Simulation summary

[DFT-PBE] B2 GaCo(110), t_film = 4.1 Å: electron work function = 4.72 eV
[DFT-PBEsol] Sn₃SSe₃Te₂, Se-site As (site 3 of 3) in a sheet, 16.7% As doping (remark: doubtful: the k-mesh, or the interpolation on it, may be too coarse): electron work function = 5.43 eV
[DFT (LDA)] FeB-type titanium monosilicide(100) [Pnma], t_film = 9.8 Å: electron work function = 3.25 eV
[PBEsol+D3(BJ)] Au [Fm-3m], (111) surface, 7.1 Å film: electron work function = 5.28 eV [measured: work function 5.31 eV ((111) face)]
[DFT-PBEsol] CaF2-type platinum dialuminide(111), t_film = 17.0 Å: electron work function = 4.21 eV
[DFT-PBEsol] MnCo₂(0001) [P-3m1], t_film = 11.9 Å (remark: doubtful): electron work function = 4.99 eV
[DFT (LDA)] CrVP2 [Imm2], (010) surface, 9.4 Å film (remark: doubtful): electron work function = 4.97 eV
[DFT (LDA)] L21 MnNi₂Ge(110), t_film = 6.1 Å: electron work function = 4.52 eV
[DFT-r2SCAN] Zr₄C₃N(11-20) [R-3m], t_film = 8.3 Å: electron work function = 3.30 eV
[DFT-PBE] NiAs-type vanadium phosphide(10-10) [P6₃/mmc], t_film = 10.9 Å: electron work function = 4.80 eV
[DFT-PBEsol] theta-tantalum nitride(11-20) [P-6m2], t_film = 8.8 Å: electron work function = 4.49 eV [measured: TaN (phase not stated): work function 4.3 eV (film, approximate, gate metal)]
[DFT-PBE] W₂GeSi₃(001) [Imma], t_film = 12.0 Å: electron work function = 4.46 eV
[optB86b-vdW] BiSbSTe₂, neutral Sb-on-Te antisite defect (next to 2 Bi and 1 Sb) in a sheet, 20 atoms per supercell (remark: doubtful): electron work function = 5.38 eV
[PW91] TiSi2, (001) film, about 9 Å thick, with Hf for the outermost Ti: electron work function = 3.63 eV
[DFT-PBEsol] B20 cobalt monosilicide(001) [P2₁3], t_film = 4.4 Å: electron work function = 4.72 eV [measured: CoSi (P213): work function 4.87 eV (polycrystal)]
[DFT-PBE] titanium dioxide, (110)-oriented slab, ~8 Å thick, outermost O replaced by S: electron work function = 4.97 eV
[DFT-PBEsol] TaNbN₂(11-20) [P-6m2], t_film = 4.4 Å: electron work function = 4.16 eV
[DFT-PBEsol] LuIn3 [Pm-3m], (111) surface, 5.2 Å film: electron work function = 3.72 eV
[DFT-r2SCAN] PdNiGe(001) [P4/nmm], t_film = 18.9 Å: electron work function = 4.35 eV
[RPBE] CaMnSi [P4/nmm], (100) surface, 5.9 Å film: electron work function = 2.46 eV
[PBE+D3(BJ)] SnGeSe4 [P2/m], sheet, 2 layers (remark: doubtful): electron work function = 5.68 eV
[DFT-PBEsol] rock-salt InN [Fm-3m], (001) surface, 13.9 Å film (remark: doubtful): electron work function = 4.33 eV
[DFT-PBE] Au₃In(100) [Pmmn], t_film = 9.4 Å: electron work function = 4.90 eV
[SCAN] SrBiS₂F, neutral vacant S site (5-fold site) in a sheet, 20 atoms per supercell: electron work function = 4.33 eV
[revPBE] Ta₂TiC₃(10-10) [P-3m1], t_film = 10.9 Å: electron work function = 3.96 eV
[r2SCAN+rVV10] LaPd₂Sb₂(100) [P4/nmm], t_film = 7.1 Å: electron work function = 4.22 eV
[DFT-PBEsol] Hf6C5 [C2/m], (110) surface, 4.7 Å film: electron work function = 2.57 eV
[DFT-PBEsol] iridium oxide(001) [P4₂/mnm], t_film = 4.8 Å: electron work function = 4.92 eV
[DFT-PBEsol] molybdenum ditelluride, Te-site Sb in a sheet, 4.17% Sb doping (remark: doubtful): electron work function = 4.91 eV
[DFT-PBE] CoNiSi4 [P4/mmm], (101) surface, 12.3 Å film: electron work function = 4.90 eV
[DFT-PBEsol] MgAg₂Cd(110) [Fm-3m], t_film = 9.3 Å: electron work function = 4.28 eV
[DFT-PBEsol] Si3C2Ge [Imm2], (100) surface, 4.7 Å film: electron work function = 5.21 eV